Computed values

compound & space group & case & method & remark & result & experiment \\
\hline
HfZrCoNi & Amm2 & +2% biaxial strain in the (001) plane & HSE06 & - & electronic density of states near the Fermi level (within about 0.2 eV) 0.652 states/eV per atom; average electron speed at the Fermi level 3.496 10⁵ m/s; ΔE vs. the undeformed cell 7.764 meV/atom; mean in-plane stress (negative in compression) 3.056 GPa & - \\
LiHfNO & P-6m2 & - & LDA & - & computed minimum vertical band gap 1.818 eV & - \\
A15 Cr3Pt & Pm-3n & at 6 GPa & PET-MAD-S 1.6 (machine-learned potential) & - & mean atomic volume 12.2 Å³/atom & Cr3Pt (Pm-3n) at ambient pressure: volume = 13.03 Å³/atom (diffraction) \\
TiPtZnIn & F-43m & - & BEEF-vdW & without LO-TO splitting & highest Γ-point phonon frequency 172 cm⁻¹ & - \\
calcium trisulfide & Aea2 & - & r²SCAN & - & mean atomic volume 22.4 Å³/atom & - \\
chalcopyrite cadmium germanium phosphide & I-42d & - & TM & - & computed band gap Eg 1.16 eV & band gap = 1.72 eV \\
RbLaSnBr6 & P312 & +2% biaxial strain in the (11-20) plane & r²SCAN & - & relative change in the (11-20) interplanar spacing -2.211 % & - \\
zinc-blende GaSb & F-43m & +2.25% shear strain between [110] and [001] & PBE0 & - & computed minimum vertical band gap 1.272 eV & unstrained GaSb (zinc blende, F-43m): band gap = 0.81 eV (0 K, temperature-dependent photoluminescence) \\
V3Sn & P4/mmm & - & r²SCAN & - & mean atomic volume 15.1 Å³/atom & V3Sn (Pm-3n): volume = 15.23 Å³/atom (diffraction) \\
YNiAs & P6_3/mmc & - & HSE06 & - & formation energy per atom -1.25 eV atom⁻¹ & - \\
HfRhCuSi2 & I-4m2 & - & PBEsol & without LO-TO splitting & highest Γ-point phonon frequency 537 cm⁻¹ & - \\
Fe6ZnSi & P4/mmm & on the lattice of Fe6SnSi & PBEsol & without LO-TO splitting & highest Γ-point phonon frequency 313 cm⁻¹ & - \\
TaVSn2 & I4mm & at 3 GPa & r²SCAN & - & computed band gap Eg 0.00 eV & - \\
germanium ditelluride & P4_12_12 & - & PET-MAD-S 1.6 (machine-learned potential) & without LO-TO splitting & highest Γ-point phonon frequency 249 cm⁻¹ & - \\
cubic spinel zinc germanate & Fd-3m & - & rigid-ion Morse (force field) & - & mean atomic volume 10.0 Å³/atom & Zn2GeO4 (R-3): volume = 13.41 Å³/atom (diffraction) \\
H5NCl2 & Imm2 & at 2 GPa & rVV10 & without LO-TO splitting & highest Γ-point phonon frequency 3166 cm⁻¹ & - \\
W3Si2Ge4 & C2 & - & SevenNet-0 (machine-learned potential) & - & maximum phonon frequency at Γ (simulation cell) 288.9 cm⁻¹; ΔH_mix relative to WSi2 (P6222) and WGe2 (P6222) -1.285 meV/atom & - \\
LuAgSSe & R-3m & - & PBEsol & - & formation energy per atom -1.18 eV atom⁻¹ & - \\
IrNiCu2 & Pmm2 & - & BLYP & - & computed band gap Eg 0.00 eV & - \\
TiCuAl2 & P4/mmm & - & PBEsol & - & ΘD (elastic) 558.6 K & - \\
Pb3Ge5 & Amm2 & - & PBEsol & - & electronic density of states near the Fermi level (within about 0.2 eV) 0.207 states/eV per atom & - \\
Sr2CoCu & R3m & - & PBEsol & - & net magnetic moment μ 0.06 Bohr magnetons per atom & - \\
VWPt6 & P-6m2 & - & HISS+SOC & - & computed band gap Eg 0.00 eV & - \\
Cu2SiS3 & Imm2 & - & r²SCAN & without LO-TO splitting & highest Γ-point phonon frequency 557 cm⁻¹ & - \\
Pd2GeSb & Pmc21 & - & vdW-DF-cx & - & electronic density of states near the Fermi level (within about 0.2 eV) 0.436 states/eV per atom & - \\
Sc2AuIn & P4/mmm & - & PBEsol & - & elastic constant C33 106.1 GPa; elastic constant C44 56.75 GPa; νH 0.316; longitudinal sound speed in the polycrystalline material 4.176 km s⁻¹; polycrystalline transverse sound velocity 2.166 km s⁻¹; ΘD (elastic) 264.6 K & - \\
ordered In0.5Ga0.5P0.25As0.75 & R3m & - & optPBE-vdW & - & mean atomic volume 26.3 Å³/atom & - \\
Sn2PbSi5 & P-42m & - & TM & - & formation energy per atom 0.25 eV atom⁻¹ & - \\
CrAlCl6 & R-3 & - & PBEsol & - & ΘD (elastic) 405.1 K & - \\
VNi & P4/mmm & - & r²SCAN & - & computed band gap Eg 0.00 eV & - \\
scheelite-type barium tungstate & - & - & evGW0@r2SCAN & - & computed band gap Eg 7.54 eV & - \\
Rb2K2BeP2 & R-3m & - & r²SCAN & - & computed band gap Eg 1.34 eV & - \\